Simulation summary

r²SCAN predicts that RbSm2CuSe4 in No. 63 (remark: 4f levels left out) has a calculated E_gap of 1.02 eV.
r2SCAN+rVV10 gives GeSb2Se4 in No. 160 (remark: without spin-orbit coupling) a calculated E_gap of 0.27 eV.
an optimally tuned hybrid with spin-orbit coupling predicts that BaTe2F10 in C2/c has a calculated E_gap of 8.83 eV.
r²SCAN gives CoCu3Si8P12 in P1 a calculated E_gap of 0.37 eV.
an optimally tuned hybrid gives MgTiN2 in No. 166 a calculated E_gap of 1.07 eV.
HSE06 gives GST124 in No. 160 a calculated E_gap of 0.43 eV.
r²SCAN predicts that MgZnSn2As2P2 in C2 has a calculated E_gap of 0.98 eV.
r2SCANh predicts that Bi12Sc11AlO48 in No. 5 has a calculated E_gap of 2.41 eV.
HSE06+D3 predicts that GeSiSe3 in No. 14 has a calculated E_gap of 1.51 eV.
HSE06 predicts that Pm15AsSe8O48 in No. 1 (remark: 4f levels left out) has a calculated E_gap of 4.37 eV.
r2SCANh predicts that Ba16Cu15InO24 in No. 8 (spin-paired calculation) has a calculated E_gap of 2.53 eV.
GW (G0W0 from r2SCAN) predicts that chalcopyrite magnesium germanium arsenide (start: r²SCAN) has a calculated E_gap of 1.70 eV.
DD-RSH-CAM with spin-orbit coupling predicts that LaSbS3 in P21/c has a calculated E_gap of 2.48 eV.
G0W0 with spin-orbit coupling gives Ga2SiSe in No. 122 a calculated E_gap of 1.83 eV.
GW (G0W0 from r2SCAN) gives La3InO6 in No. 36 (start: r²SCAN) a calculated E_gap of 4.68 eV.
HSE06 predicts that BaSrZnP2 in No. 36 has a calculated E_gap of 1.29 eV.
an optimally tuned hybrid with spin-orbit coupling predicts that Zn3BeSe4 in No. 121 has a calculated E_gap of 3.45 eV.
r2SCAN+rVV10 gives Tl2Cu2SnS4 in No. 72 a calculated E_gap of 0.37 eV. In experiments on it, the band gap is 1.4 eV (powder).
HSE06 predicts that CrIr7N16 in No. 1 has a calculated E_gap of 0.00 eV.
r2SCAN+rVV10 predicts that Sr19Ga9N9 in No. 12 has a calculated E_gap of 0.00 eV.
G0W0 with spin-orbit coupling gives Ag2CdSnSe2S2 in No. 5 a calculated E_gap of 0.98 eV.
HSE06 predicts that BaAl2Sb2O7 in No. 155 has a calculated E_gap of 4.39 eV.
HSE06 predicts that scheelite-type SrZnF4 has a calculated E_gap of 7.61 eV.
HSE06 predicts that SrErAgSe3 in No. 63 (remark: 4f levels left out) has a calculated E_gap of 2.16 eV.
DD-r2SCANH with spin-orbit coupling gives Ba2Ta2O7 in No. 63 a calculated E_gap of 5.22 eV.
r²SCAN predicts that Y2W2O7 in No. 109 (spin-paired calculation) has a calculated E_gap of 0.00 eV.
HSE06 predicts that barium antimonate in No. 162 has a calculated E_gap of 4.88 eV.
HSE06 gives wurtzite cadmium telluride a calculated E_gap of 1.56 eV. Experimentally, CdTe (P63mc) has a band gap of 1.47 eV (film, UV-Vis absorption).
DD-RSH-CAM gives orthorhombic magnesium silicon nitride in No. 33 a calculated E_gap of 6.45 eV. When it is measured, the band gap is 5.6 eV (X-ray emission and absorption).
HSE06 gives perovskite sodium magnesium fluoride in No. 62 a calculated E_gap of 9.51 eV.
r²SCAN gives Hf3FeN in No. 63 a calculated E_gap of 0.00 eV.
HSE06 gives Mg4Pd7Ga6 in No. 229 a calculated E_gap of 0.00 eV.